Calculated properties

| Formula | Symmetry | System | Theory | Remark | Result | observed |
|---|---|---|---|---|---|---|
| SSe5Sn3 | - | 2D slab | HSE03 | doubtful | electron affinity 5.11 eV | - |
| trigonal Ge3Si2Sn | #156 | (0001) biaxial strain, ε = -0.5% | optB88-vdW | - | calculated band gap 0.00 eV | - |
| trigonal Ag2HgIn2S5 | #156 | - | LDA | - | calculated band gap 0.00 eV | - |
| orthorhombic HInO2 | #31 | (001) biaxial strain, ε = -3.6% | PET-OMat-S (machine-learned potential) | - | volume 10.0 Å³/atom | unstrained HInO2 (Pmn21): volume = 9.80 Å³/atom (diffraction) |
| tetragonal CoCuPt | #107 | - | PBE | - | density 13.48 g/cm³; mean distance to the nearest neighbour 2.567 Å; lattice constant a 2.708 Å; lattice constant c 10.67 Å; mean distance from the Pt site to its 12 nearest neighbours 2.667 Å | - |
| orthorhombic silver metagermanate | #36 | - | PBE | doubtful | density of states within about 0.4 eV of the Fermi level 0.074 states/eV per atom | - |
| hexagonal AgInSb2 | #187 | - | r2SCAN | - | density 7.309 g/cm³; mean distance to the nearest neighbour 2.937 Å; lattice constant a 4.434 Å; lattice constant c 12.44 Å; mean distance from the Sb site to its 6 nearest neighbours 3.003 Å | - |
| Ti4CN | I-4m2 | +2% uniaxial strain along [100], other dimensions held | LDA | - | calculated band gap 0.00 eV | - |
| orthorhombic ordered Sn0.25Ge0.25Si0.5O2 | #71 | - | PBE | doubtful: it includes the strain energy of another functional's geometry | formation energy -1.97 eV/atom | - |
| CoSi2 | I4/mmm | - | PW91 | - | formation energy -0.05 eV/atom | CoSi2 (CaF2 type, Fm-3m): formation enthalpy = -23.6 kcal/mol (298 K) |
| SSeW | - | 2D slab, under an in-plane biaxial strain of +0.8% | PBE0@PBE | doubtful | ionization energy 6.37 eV | - |
| gamma-InSe | R3m | - | PBE+D3 | - | volume 30.2 Å³/atom | - |
| Se4SnTa | - | 2D slab, under an in-plane biaxial strain of -1% | PBEsol | - | work function 5.31 eV | - |
| monoclinic O7PbTi2V | #11 | - | r2SCAN | - | net magnetic moment 0.09 μB/atom | - |
| trigonal Ir2Pb2Tl | #164 | - | r2SCAN | - | density of states at the Fermi level 0.316 states/eV per atom | - |
| trigonal ordered MnS0.5Se0.5 | #156 | (10-10) biaxial strain, ε∥ = +1.6%, ε⊥ = 0 | PBEsol | not the ground state | net magnetic moment 2.47 μB/atom | - |
| monoclinic Ir2NiPtSi4 | #6 | - | revTPSS | - | density of states within about 0.2 eV of the Fermi level 0.180 states/eV per atom | - |
| orthorhombic Al5Ta3 | #47 | - | PET-OMAD-S (machine-learned potential) | without LO-TO splitting | highest zone-center phonon frequency 357 cm-1 | - |
| trigonal ordered Mg2Ge0.5Si0.5O4 | #156 | - | WC | - | mean electron effective mass 0.40 m_e | - |
| LuIn3O6 | Cm | - | PBEsol | - | volume 13.4 Å³/atom | - |
| tetragonal O5VW | #107 | at the lattice parameters of HfWO5 | PBE | - | mean distance to the nearest neighbour 1.911 Å; mean distance from the V site to its 5 nearest neighbours 1.972 Å | - |
| Hg | P6/mmm | -1.6% uniaxial strain along [0001] | r2SCAN | - | energy relative to the unstrained cell 0.709 meV/atom; uniaxial stress, positive in tension -0.420 GPa; mean Fermi velocity 10.89 10⁵ m/s | - |
| Mn2PtNi | P4/mmm | - | RPBE | not the ground state; doubtful: it relaxed to a cell whose proportions differ from the given one's by over 8% | volume 14.4 Å³/atom | - |
| ferroelectric sodium nitrite | - | +2% [010] uniaxial strain | PBEsol+D3 | - | energy relative to the unstrained cell 0.836 meV/atom; uniaxial stress, positive in tension 1.003 GPa | - |
| cubic titanium monophosphide | #225 | - | AM05 | - | formation energy -1.16 eV/atom | TiP (hexagonal, P63/mmc): formation enthalpy = -283 kJ/mol, or -1.47 eV/atom (298 K) |
| orthorhombic B7EuHo2W | #63 | - | PBE+U | - | lattice constant a 3.449 Å; lattice constant b 16.01 Å; lattice constant c 9.634 Å | - |
| orthorhombic CNb2Si | #59 | - | vdW-DF | - | calculated band gap 0.00 eV | - |
| orthorhombic Al7Pt | #65 | - | EAM (force field) | - | lowest optical phonon at the zone centre (negative if imaginary) 81.45 cm⁻¹ | - |
| rhombohedral ordered Al0.5Ga1.5O3 | #146 | - | PBE | - | density 5.656 g/cm³; mean distance to the nearest neighbour 1.927 Å; lattice constant a 5.001 Å; lattice constant c 13.51 Å; mean distance from the Ga site to its 6 nearest neighbours 2.030 Å | - |
| tetragonal C2Co6GeZn | #123 | (001) biaxial strain, ε = -1.6% | PET-OMAD-S (machine-learned potential) | - | energy relative to the unstrained cell 7.913 meV/atom; mean in-plane stress, positive in tension -8.029 GPa | - |
| tetragonal magnesium metatitanate | #99 | under an applied pressure of 5 GPa | LDA | - | volume 11.1 Å³/atom | MgTiO3 (R-3) at ambient pressure: volume = 10.25 Å³/atom (diffraction) |
| orthorhombic silicon dioxide | #56 | (100) biaxial strain, ε∥ = +3%, ε⊥ = 0 | rSCAN | - | calculated smallest direct gap 5.990 eV | unstrained SiO2 (P42/mnm): optical gap = 8.75 eV (single crystal, 290 K, optical absorption threshold) |